DFT results

At the DFT-PBEsol level, Ba$_4$HfO$_6$ (R$\bar{3}$c, No. 167) (+1% (0001) biaxial strain, out-of-plane dimension fixed) shows a computed band gap E$_g$ of 3.0 eV.

At the PBE+D3(BJ) level, NbWS$_3$Se (P3m1, No. 156) (biaxially strained by -2% in the (0001) plane) shows a DOS near E$_F$ (about ±0.2 eV) of 0.474 states/eV per atom, a strain energy E$_s$ of 12.80 meV/atom and an avg. in-plane stress (+ = tension) of -5.363 GPa.

At the SevenNet-l3i5 (machine-learned potential) level, YAlO$_3$ (I4/mcm, No. 140) (remark: without LO-TO splitting) shows an ω$_{max}$(Γ) of 744 cm^-1.

According to DFT-PBE, WCrN$_2$ (P3m1, No. 156) (lattice fixed to that of WMoN$_2$) has a net magnetic moment μ of 0.5 μB per atom.

According to MACE-MPA-0 (machine-learned potential), Na2NbBiO6 (R-3) has a B$_0$ of 118 GPa.

According to rev-vdW-DF2, TaReSe$_4$ (P$\bar{3}$m1, No. 164) (under 6 GPa) has a volume per atom of 19 A^3/atom.

According to RPBE, wurtzite AlAs (P63mc) has a lowest optical-branch frequency at the BZ center (negative for an imaginary mode) of 72.92 cm^-1 and a relative permittivity ε$_r$ (electronic contribution, averaged over directions) of 9.326. When AlAs (zincblende, F-43m) is measured, the electronic permittivity is 8.16.

According to DFT-PBEsol, an ultrathin sheet of W$_2$MoS$_3$Se$_3$ (+3% in-plane biaxial strain) (remark: doubtful) has a CBM depth below vacuum of 4.3 eV.

According to PBEsol+D3, Cu$_2$GaAlTe$_4$ (I$\bar{4}$, No. 82) (remark: doubtful) has an electron effective mass m* of 0.21 mₑ.

According to rev-vdW-DF2, Nb$_2$WMoS$_8$ (P$\bar{6}$m2, No. 187) (under uniaxial strain of -0.5% in the [11$\bar{2}$0] direction) (remark: doubtful) has a DOS near E$_F$ (about ±0.4 eV) of 0.360 states/eV per atom.

At the DFT-PBEsol level, Al$_2$NP (R3m, No. 160) (remark: without LO-TO splitting) shows an ω$_{max}$(Γ) of 641 cm^-1.

At the DFT-r2SCAN level, SrBaTi$_2$O$_6$ (Fm$\bar{3}$m, No. 225) shows a computed band gap E$_g$ of 2.2 eV. In experiments on Ba0.5Sr0.5TiO3 (alloy, Pm-3m), the optical gap is 3.96 eV (film).

At the DFT (LDA) level, CuGaO$_2$ (Cmc2$_1$, No. 36) (biaxially strained by +1.5% in the (001) plane) shows a DOS near E$_F$ (about ±0.2 eV) of 0.358 states/eV per atom.

At the PET-OMat-S (machine-learned potential) level, B$_6$N$_3$AsP$_2$ (P31m, No. 157) shows a formation enthalpy of -0.1 eV atom⁻¹.

According to WC, SnO$_2$ (Fd$\bar{3}$m, No. 227) has a volume per atom of 29 A^3/atom. Measurements on SnO2 (P42/mnm) find a volume of 11.92 Å³/atom (diffraction).

At the HSE06@PBE level, an ultrathin sheet of PbSnCl$_4$ shows a CBM depth below vacuum of 4.1 eV.